{"formula": "Ni8Ge3Si", "sg": "No. 25", "xc": "LAK", "electronic DOS in a window of about ±0.4 eV centered on the Fermi energy [states/eV per atom]": 0.530}
{"formula": "La2Mn2I", "sg": "P-6m2", "xc": "PET-OMat-S (machine-learned potential)", "remark": "without LO-TO splitting", "highest optical phonon frequency at Γ [cm⁻¹]": 226}
{"formula": "cadmium mercury telluride CdHgTe2", "sg": "No. 160", "xc": "Stillinger-Weber (force field)", "remark": "without LO-TO splitting", "highest optical phonon frequency at Γ [cm⁻¹]": 198}
{"formula": "Cd2PbSnS4", "sg": "Cmmm", "xc": "r²SCAN", "average volume per atom [A^3/atom]": 22.9}
{"formula": "Nb2AsP", "sg": "No. 44", "case": "-1% (001) biaxial strain", "xc": "GGA-PBE", "strain energy per atom [meV per atom]": 3.490, "mean in-plane stress σ_∥ (positive = tensile) [GPa]": -3.334}
{"formula": "BaPbZrHfO6", "sg": "No. 25", "xc": "GGA-PBE", "effective mass of electrons [mₑ]": 0.59}
{"formula": "Cd2SSe", "sg": "P-4m2", "xc": "r²SCAN+D3(BJ)", "bulk modulus K [GPa]": 59}
{"formula": "Sn7Si3", "sg": "Imm2", "case": "-2% biaxial strain in the (001) plane", "xc": "GGA-PBEsol", "first-shell Sn bond distance (max.) [Å]": 3.253, "ε_⊥ (normal to the (001) plane) [%]": 2.416}
{"formula": "rubidium potassium rhodium fluoride RbKRhF6", "sg": "No. 216", "case": "under uniaxial strain of +0.75% in the [001] direction", "xc": "GGA-PBEsol", "net spin moment [μB per atom]": 0.11}
{"formula": "BaPbTi2O6", "sg": "P4mm", "xc": "GGA-PBEsol", "formation energy [eV per atom]": -2.83}
{"formula": "hafnium niobium carbide HfNbC2", "sg": "No. 123", "case": "+1.5% (001) biaxial strain", "xc": "PET-OMat-S (machine-learned potential)", "strain energy per atom [meV per atom]": 9.663, "mean in-plane stress σ_∥ (positive = tensile) [GPa]": 8.361}
{"formula": "In2Ga2Se3Te", "sg": "P3m1", "case": "-2.4% biaxial strain in the (0001) plane", "xc": "PBE+D3", "calculated electronic band gap [eV]": 0.73}
{"formula": "Ru-Rh compound Ru9Rh", "sg": "No. 187", "case": "+1.2% (0001) biaxial strain", "xc": "r²SCAN", "average volume per atom [A^3/atom]": 13.8}
{"formula": "ThRu2Pb2", "sg": "I4/mmm", "xc": "r²SCAN", "electronic DOS in a window of about ±0.2 eV centered on the Fermi energy [states/eV per atom]": 0.495}
{"formula": "Mn2Sb2Te5", "sg": "No. 164", "case": "[1-100], [0001] shear strain component = +3%", "xc": "r²SCAN", "net spin moment [μB per atom]": 1.11}
{"formula": "B1 sodium bromide", "case": "under uniaxial strain of +3% in the [001] direction, other dimensions fixed", "xc": "SevenNet-0 (machine-learned potential)", "lowest zone-center optical phonon frequency (negative if imaginary) [cm⁻¹]": 87.82}
{"formula": "Ge9Si2C5", "sg": "No. 6", "case": "at 4 GPa", "xc": "PET-MAD-S 1.6 (machine-learned potential)", "average volume per atom [A^3/atom]": 15.7}
{"formula": "AuSiAs", "sg": "No. 216", "case": "keeping the NiSiAs lattice", "xc": "GGA-PBEsol", "remark": "doubtful", "electronic DOS in a window of about ±0.2 eV centered on the Fermi energy [states/eV per atom]": 0.132}
{"formula": "RbMnSb", "sg": "P4/nmm", "case": "on the lattice of CsMnSb", "xc": "HSE", "net spin moment [μB per atom]": 0.00}
{"formula": "NbSiC2", "sg": "No. 6", "xc": "GGA-PBEsol", "formation energy [eV per atom]": 0.07}
{"formula": "Sr-Sc-Cu compound SrScCu10", "sg": "No. 191", "case": "under uniaxial strain of -3% in the [0001] direction", "xc": "GGA-PBE", "average volume per atom [A^3/atom]": 15.1}
{"formula": "LiSbS2", "sg": "No. 47", "case": "at 8 GPa", "xc": "DFT-LDA", "electronic DOS in a window of about ±0.2 eV centered on the Fermi energy [states/eV per atom]": 0.384, "⟨v_F⟩ [10⁵ m/s]": 5.406}
{"formula": "calcium nickel silicide CaNi2Si2", "sg": "No. 139", "case": "at 6 GPa", "xc": "GGA-PBEsol", "electronic DOS in a window of about ±0.2 eV centered on the Fermi energy [states/eV per atom]": 0.559}
{"formula": "Sc3InN4", "sg": "Cmmm", "case": "+1.2% biaxial strain in the (001) plane", "xc": "GGA-PBEsol", "remark": "without LO-TO splitting", "highest optical phonon frequency at Γ [cm⁻¹]": 605}
{"formula": "FeB", "sg": "Pnma", "case": "+1% biaxial strain in the (010) plane", "xc": "GGA-PBEsol", "first-shell Fe bond distance (max.) [Å]": 2.148, "ε_⊥ (normal to the (010) plane) [%]": -1.094}
{"formula": "barium strontium niobium oxide Ba2SrNb3O9", "sg": "No. 164", "xc": "SevenNet-l3i5 (machine-learned potential)", "remark": "without LO-TO splitting", "highest optical phonon frequency at Γ [cm⁻¹]": 581}
{"formula": "lithium magnesium aluminum fluoride LiMgAlF6", "sg": "No. 163", "xc": "B3LYP", "calculated electronic band gap [eV]": 10.16}
{"formula": "Co-Ag-Al compound CoAg2Al", "sg": "No. 156", "xc": "TPSS", "remark": "doubtful", "largest single-site spin moment (m_max) [μB]": 1.330}
{"formula": "Lu-Ga compound LuGa3", "sg": "No. 221", "xc": "rev-vdW-DF2", "electronic DOS in a window of about ±0.2 eV centered on the Fermi energy [states/eV per atom]": 0.376, "⟨v_F⟩ [10⁵ m/s]": 8.022, "G_VRH [GPa]": 39.08, "Hill-averaged Young's modulus [GPa]": 99.08, "elastic stiffness constant C11 [GPa]": 122.1, "elastic stiffness constant C12 [GPa]": 45.60}
{"formula": "silica (SiO2)", "sg": "No. 74", "case": "-0.8% (100) biaxial strain", "experimental value": "unstrained SiO2 (P42/mnm): optical gap = 8.75 eV (single crystal, 290 K, optical absorption threshold)", "xc": "HSE06@PBE", "calculated direct gap E_g,dir [eV]": 7.156}
{"formula": "B2CO", "sg": "No. 156", "xc": "GGA-PBE", "remark": "doubtful: it includes the strain energy of another functional's geometry", "formation energy [eV per atom]": -0.74}
{"formula": "breithauptite (nickel antimonide)", "sg": "No. 194", "case": "under uniaxial strain of +1% in the [0001] direction", "xc": "GGA-PBEsol", "lowest zone-center optical phonon frequency (negative if imaginary) [cm⁻¹]": 135.3}